formula & symmetry & system & functional & remark & computed band gap [eV] & experiment \\
\hline
Pt2CuAgGa4 & Pm & - & HSE & - & 0.00 & - \\
wurtzite BeO & P63mc & -2.4% uniaxial strain along [1-100] & HSE & - & 9.69 & unstrained BeO (wurtzite, P63mc): band gap 10.63 eV (77 K, direct) \\
SnSe$_{2}$ & R$\bar{3}$m & using the PtSe$_{2}$ cell parameters & HSE & - & 0.42 & unstrained SnSe2 (P-3m1): band gap 1.2 eV (300 K, optical absorption) \\
PtNi$_{3}$Al$_{4}$ & Im$\bar{3}$m & - & PBEsol+SOC & - & 0.00 & - \\
Ti$_{2}$Mn$_{4}$Al$_{3}$ & P$\bar{3}$m1 & - & LDA & - & 0.00 & - \\
CrCo$_{2}$Ge & P4/mmm & P = 4 GPa & r²SCAN & - & 0.00 & - \\
W3VCrN5 & R3m & at 4.5 GPa & HSE12s & not the ground state & 0.00 & - \\
CdZn$_{3}$Se$_{2}$Te$_{2}$ & Pmm2 & - & HSE & - & 1.77 & - \\
TaWSe$_{5}$ & C2/c & - & LDA & - & 0.00 & - \\
CuBSSe & Cc & P = 12 GPa & HSE & - & 2.09 & - \\
Na$_{2}$AlBO$_{4}$ & I$\bar{4}$ & - & HSE & - & 6.56 & - \\
Pt$_{3}$TiTeSe$_{7}$ & P3m1 & P = 1 GPa & HSE & - & 0.00 & - \\
In$_{4}$AsSb$_{3}$ & I$\bar{4}$2m & using the Ga$_{4}$AsSb$_{3}$ cell parameters & evGW0@r2SCAN & - & 1.27 & - \\
HgZn4S2Te3 & Cm & - & HSE & - & 1.49 & - \\
PbBe2ZnSe4 & Pm & - & r²SCAN & - & 0.81 & - \\
Zn$_{3}$Hg$_{3}$Se$_{5}$Te & C2/m & - & HSE & - & 0.00 & - \\